Calculated properties

Task: estimate the PBE+D4 result for BaMgSe₂ (#166) (pressure: 2 GPa) (remark: doubtful).
Answer: lowest optical phonon at the zone centre (negative if imaginary) 101.6 cm⁻¹

Task: estimate the DFT (LDA) result for In2CO (P3m1).
Answer: density of states within about 0.2 eV of the Fermi level 0.189 states/eV per atom and mean Fermi velocity 4.337 10⁵ m/s

Q: What does HSE06@PBE give for ordered AlP₀.₃₇₅As₀.₆₂₅ (#8) (Cm-type order, 54% pairs of dissimilar atoms)?
A: The computed smallest direct gap is 2.213 eV.

Q: What does DFT (r2SCAN) give for FeCo₅O₈ (#166)?
A: The largest spin moment on one atom is 4.060 μB.

Q: What does DFT-PBE give for O3-type sodium thiochromite (under biaxial strain of -3% in the (0001) plane) (remark: without LO-TO splitting)?
A: The highest zone-center phonon is 332 cm⁻¹.

Task: estimate the DFT (r2SCAN) result for TiTaSi₂ (#187) (shear strain of +2.25% between the [11-20] and [0001] directions).
Answer: mean distance to the nearest neighbour 2.635 Å, shortest distance from Ta to its first shell of neighbours 2.672 Å and longest distance from Ta to its first shell of neighbours 2.929 Å

Task: estimate the DFT-PBEsol result for hexagonal close-packed osmium (under uniaxial strain of +2% in the [11-20] direction).
Answer: lowest optical phonon at the zone centre (negative if imaginary) 165.3 cm⁻¹

Q: What does DFT-PBEsol give for Cd2MnO4 (Fmmm) (at 7.5 GPa)?
A: The lattice constant a is 5.087 Å, the lattice constant b is 5.088 Å, the lattice constant c is 11.68 Å, the density is 7.551 g/cm³, the mean distance to the nearest neighbour is 1.937 Å and the shortest distance from O to its first shell of neighbours is 1.799 Å.

Task: estimate the GFN1-xTB (tight binding) result for In₆P₂NAs₃ (#157).
Answer: lowest optical phonon at the zone centre (negative if imaginary) 29.75 cm⁻¹

Q: What does PET-OMAD-S (machine-learned potential) give for HfPtPd₂Ge₂ (#10)?
A: The formation energy is -0.54 eV per atom.

Q: What does hybrid DFT (HSE06) give for a 2D slab of stannous selenide (SnSe) (+3% in-plane biaxial strain) (remark: doubtful: the k-points may have missed a band edge, or a crossing of bands)?
A: The computed smallest direct gap is 1.439 eV.

Q: What does DFT (r2SCAN) give for hexagonal InGaO₃?
A: The volume is 11.5 Å³ per atom.
Experiment gives it a volume of 11.42 Å³/atom (diffraction).

Q: What does PET-OMat-S (machine-learned potential) give for Pt₂NCl (#115) (under biaxial strain of -0.8% in the (001) plane)?
A: The energy relative to the unstrained cell is 0.836 meV/atom and the mean in-plane stress, positive in tension is -1.074 GPa.

Q: What does DFT-PBEsol give for HgZn₂SeTe₂ (#156) (pressure: 4 GPa)?
A: The volume is 26.4 Å³ per atom.

Task: estimate the DFT-PBEsol result for Sr₃Ti₂SnO₉ (#123) (under uniaxial strain of +1.2% in the [100] direction).
Answer: electron effective mass 0.62 electron masses

Q: What does MACE-MPA-0 (machine-learned potential) give for O3-sodium chromium oxide (#166) (remark: not the ground state)?
A: The volume is 10.9 Å³ per atom.

Q: What does DFT (r2SCAN) give for tetragonal SrC2 (I4/mmm) (remark: without LO-TO splitting)?
A: The highest zone-center phonon is 1907 cm⁻¹.
Experimentally, it has a highest zone-centre phonon of 1850 cm⁻¹ (powder).

Task: estimate the MACE-MPA-0 (machine-learned potential) result for ordered AlSe₀.₂₅S₀.₇₅ (#187) (remark: doubtful: it includes the strain energy of another functional's geometry).
Answer: energy relative to the P3m1 order -1.048 meV/atom

Q: What does DFT-PBEsol give for ordered Hf₀.₅Zr₀.₂₅Ti₀.₂₅Se₂ (#121)?
A: The formation energy is -1.02 eV per atom.

Task: estimate the AM05 result for MoSi2-type Au₂Al.
Answer: resistivity times mean free path, ρλ (in the basal plane) 9.831 10⁻¹⁶ Ω m² and resistivity times mean free path, ρλ (along c) 14.12 10⁻¹⁶ Ω m²

Task: estimate the DFT (r2SCAN) result for a 2D slab of niobium(IV) telluride (NbTe₂).
Answer: computed band gap 0.00 eV

Q: What does AM05 give for Sn3Ge2 (P4/mbm) (-0.5% uniaxial strain along [110])?
A: The density of states within about 0.2 eV of the Fermi level is 0.468 states/eV per atom.

Q: What does DFT-PBE give for SnGePb6 (P-42m)?
A: The formation energy is 0.24 eV per atom.

Task: estimate the DFT (LDA) result for TlSbO3 (R-3) (remark: doubtful: it relaxed to a cell whose proportions differ from the given one's by over 8%).
Answer: volume 16.7 Å³ per atom
In the lab, TlSbO3 (P6322) shows a volume of 17.40 Å³/atom (diffraction).

Task: estimate the DFT-PBEsol result for SrMn₂As₂ (#164) (remark: not the ground state).
Answer: density of states within about 0.2 eV of the Fermi level 0.726 states/eV per atom and largest spin moment on one atom 2.287 μB
Experiment gives SrMn2As2 (trigonal CaAl2Si2-type, P-3m1) an ordered moment of 3.6 μB (for Mn, neutron diffraction).

Q: What does DFT (r2SCAN) give for tungstia (WO₃) (#221) (uniaxially strained by -3% along [110], zero transverse strain)?
A: The computed band gap is 0.93 eV.
In the lab, unstrained WO3 (monoclinic) shows a band gap of 2.6 eV (approximate value).

Q: What does Stillinger-Weber (force field) give for ordered Cd₀.₇₅Zn₀.₂₅Te (#6)?
A: The shear modulus (Hill average) is 20.35 GPa, the Young's modulus (Hill average) is 53.11 GPa, the Poisson's ratio (Hill average) is 0.305, the longitudinal speed of sound in a polycrystal is 3.525 km/s, the transverse speed of sound in a polycrystal is 1.868 km/s and the elastic Debye temperature is 194.8 K.

Task: estimate the DFT (LDA) result for Al6Sb5As (Pm) (+3% uniaxial strain along [100]).
Answer: electron effective mass 0.11 electron masses

Task: estimate the DFT-PBEsol result for TaNb2VO10 (Pm) (-0.75% biaxial strain in the (001) plane).
Answer: lattice constant a 3.895 Å, lattice constant b 3.744 Å, lattice constant c 12.73 Å, density 5.168 g/cm³, mean distance to the nearest neighbour 1.828 Å and shortest distance from V to its first shell of neighbours 1.605 Å

Task: estimate the DFT-PBEsol result for LaYGa₂O₆ (#123).
Answer: formation energy -2.67 eV per atom

Q: What does LDA (VWN) give for NbAg (Pm-3m) (remark: doubtful: it includes the strain energy of another functional's geometry)?
A: The energy relative to the Cmmm structure is 299.7 meV/atom.

Q: What does r2SCANh give for MnSe₂O₆ (#14) (under uniaxial strain of +1.5% in the [001] direction)?
A: The largest spin moment on one atom is 2.907 μB.